C40 TaSi2 (P6222): calculated and measured properties

Lattice thermal conductivity at 300 K
- calculated, r2SCAN meta-GGA: 19 W/(m K)
- measured: 21.8 W/(m K) (thermal conductivity, 298 K)

C11
- calculated, PET-OMAD-S (machine-learned potential): 338.8 GPa
- calculated, r2SCAN meta-GGA: 383 GPa
- calculated, DFT (PBEsol): 383.7 GPa
- measured: 375.3 GPa (resonant ultrasound spectroscopy)

Debye temperature
- calculated, PET-OMAD-S (machine-learned potential): 504.9 K
- calculated, DFT (PBEsol): 550.9 K
- calculated, r2SCAN meta-GGA: 559 K
- calculated, r2SCAN+rVV10: 562.9 K
- measured: 465 K (calorimetric, low-temperature specific heat)
- measured: 552 K (from elastic constants, resonant ultrasound)